Ir3Si2 (space group P-3m1) was studied in r2SCAN meta-GGA, where its calculated band-gap energy equals 0.0 eV. sodium bismuth double tungstate (NaBiW2O8) (space group I-4, No. 82) was studied in HSE06 hybrid DFT, where its calculated band-gap energy equals 4.2 eV. Experiment gives NaBiW2O8 (alloy, I41/a) a band gap of 3.6 eV (10 K, optical transmission). CdAl2SnN4 (space group Pmn21) was studied in r2SCAN+rVV10, where its calculated band-gap energy equals 1.7 eV. Within r2SCAN meta-GGA, Sc3Hf6Ir6PdPt2Bi3Sb6 (space group Imm2, No. 44) is found to have a calculated band-gap energy of 0.8 eV. RbLaIn4I8 (space group Pnnm, No. 58) was studied in DD-RSH-CAM with spin-orbit coupling, where its calculated band-gap energy equals 2.7 eV. Within r2SCAN meta-GGA, Hf4Pd3Se (space group Amm2) is found to have a calculated band-gap energy of 0.0 eV. Na4Ba3Ge2N6 (space group C2/m, No. 12) was studied in HSE06 hybrid DFT, where its calculated band-gap energy equals 2.2 eV. Within HSE06 hybrid DFT, AgGaSnSiP4 (space group P-42c, No. 112) is found to have a calculated band-gap energy of 1.0 eV. Within HSE06 hybrid DFT, BaCdO2 (space group Pnma, No. 62) is found to have a calculated band-gap energy of 2.3 eV. Within r2SCAN meta-GGA, CuBO2 (space group I-4m2, No. 119) is found to have a calculated band-gap energy of 2.0 eV. Al2W3(PO4)2S6 (space group P321) was studied in DD-r2SCANH with spin-orbit coupling, where its calculated band-gap energy equals 2.6 eV. Y2Sc4Si6O21 (space group P21/c, No. 14) was studied in HSE06 hybrid DFT, where its calculated band-gap energy equals 6.7 eV. Within HSE06 hybrid DFT, MgCrIrS4 (space group Imma, No. 74) is found to have a calculated band-gap energy of 1.9 eV. Within HSE06 hybrid DFT, Mg19BeSe20 (space group P3m1) is found to have a calculated band-gap energy of 0.8 eV. Within HSE06 hybrid DFT, Cs8In27Sb19 (space group R3) is found to have a calculated band-gap energy of 0.5 eV. Within r2SCAN meta-GGA, Zn4As2Br3 (space group Pa-3, No. 205) is found to have a calculated band-gap energy of 2.2 eV.